With AM05, we obtain for Mn5Si3-type pentatitanium trisilicide a volume of 15 Å³ per atom. Experiment gives it a volume of 15.57 Å³/atom (diffraction).

With optB88-vdW, we obtain for C8H4N2 (P21/c) (at 0.5 GPa) a theoretical band gap of 3.3 eV.

With hybrid DFT (HSE06), we obtain for SnGe5Se5Te (P3m1) a theoretical band gap of 0.6 eV.

Calculations on Cd3Zn3S2Se4 (P3m1) with DFT (r2SCAN) yield a hole mass (harmonic mean over directions) of 0.369 m_e.

Calculations on Rb2Au2SeS5 (C2) with hybrid DFT (HSE06) yield an energy of formation of -0.5 eV per atom.

With v2-sregTM, we obtain for Mg2Zn2SSe2Te (Amm2) a hole mass (harmonic mean over directions) of 0.364 m_e.

With DFT (r2SCAN), we obtain for Sr3HfMn2O9 (P-3m1) an energy of formation of -3.0 eV per atom.

Calculations on indium monosulfide (Pnnm) (+1.5% axial strain in the [100] direction) with DFT (PBEsol) (remark: doubtful: it relaxed to a cell whose proportions differ from the given one's by over 8%) yield a mean electron mass of 0.24 electron masses. Measurements on unstrained InS (orthorhombic, Pnnm) find an electron mass of 0.4 m_e.

With BEEF-vdW, we obtain for Pt4PdCo7 (P-1) a theoretical band gap of 0.0 eV.

Calculations on CdGaSbS (R3m) with DFT (PBEsol) yield a volume of 27 Å³ per atom.

With PET-OMAD-S (machine-learned potential), we obtain for Hf5AlC2 (P-6m2) a volume of 17 Å³ per atom.

With DFT (PBEsol), we obtain for AlB3N2P2 (Pmm2) an energy of formation of -0.4 eV per atom.

Calculations on BaAu2SiS3Se (P1) with WC (remark: doubtful: it includes the strain energy of another functional's geometry) yield an energy of formation of -0.8 eV per atom.

With PET-OMat-S (machine-learned potential), we obtain for HgCuSSe (P3m1) an energy of formation of -0.1 eV per atom.

Calculations on Ba3Mg2Cu2As4 (P-3m1) (with the lattice vectors of Ba3Mg2Cu2Sb4) with SevenNet-l3i5+D3(BJ) (machine-learned potential) yield a bulk modulus of 22 GPa.

With PET-OMat-S (machine-learned potential), we obtain for InZr3C2 (P63/mmc) (remark: without LO-TO splitting) a top optical phonon of 577 cm⁻¹.

Calculations on MoPSb (Cmc21) (-2.4% equibiaxial strain in (100)) with DFT (r2SCAN) yield a lattice constant a of 3.335 Å, a lattice constant b of 11.75 Å, a lattice constant c of 5.334 Å, a density of 7.904 g/cm³, a mean distance to the nearest neighbour of 2.486 Å and a shortest distance from Sb to its first shell of neighbours of 2.484 Å.

With DFT (PBEsol), we obtain for TiCoGa2 (Cmcm) an energy of formation of -0.5 eV per atom.

Calculations on Ba2Li6In (P-3m1) (-3% axial strain in the [0001] direction) with hybrid DFT (HSE06) yield a theoretical band gap of 0.0 eV.

With HSEsol, we obtain for MnOF (P41212) (remark: not the ground state) a net moment of 1.3 μB per atom.

Calculations on Rb2TeO2F4 (I4/m) (-1.5% axial strain in the [100] direction) with hybrid DFT (HSE06) yield a theoretical band gap of 5.4 eV.

Calculations on BaSn2 (P6/mmm) with OFR2 yield a volume of 34 Å³ per atom. When BaSn2 (P-3m1) is measured, the volume is 34.65 Å³/atom (293 K, diffraction).

With DFT (PBEsol), we obtain for platinum monoboride (I41/amd) an energy of formation of 0.1 eV per atom.

With RPA@r2SCAN, we obtain for Rb2TeO4 (I4/mmm) (remark: doubtful: it includes the strain energy of another functional's geometry) an energy of formation of -1.5 eV per atom.

With DFT (PBEsol), we obtain for Au4InSn2Sb (Pmm2) a volume of 21 Å³ per atom.

Calculations on InGa5Al2P2As6 (Fmm2) (-3% equibiaxial strain in (001)) with DFT (PBEsol) yield a volume of 22 Å³ per atom.

With MACE-MPA-0 (machine-learned potential), we obtain for Pd7In (I4/mmm) (5 GPa) a volume of 15 Å³ per atom.

Calculations on Cu3AgHf2S4Se2 (P1) with DFT (PBEsol) yield a mean electron mass of 1.05 electron masses.

Calculations on SnSb3 (Pmm2) with DFT (LDA) yield a density of states within about 0.2 eV of the Fermi level of 0.381 states/eV per atom.

With DFT (r2SCAN), we obtain for Nb2Cu (I4/mcm) a theoretical band gap of 0.0 eV.

With MS0, we obtain for ScRhH6 (R-3m) an energy of formation of -0.3 eV per atom.

With WC, we obtain for calcium orthostannate (Pbam) (+3% equibiaxial strain in (001)) a theoretical band gap of 2.7 eV. Measurements on unstrained Ca2SnO4 (Pbam) find a band gap of 5.05 eV.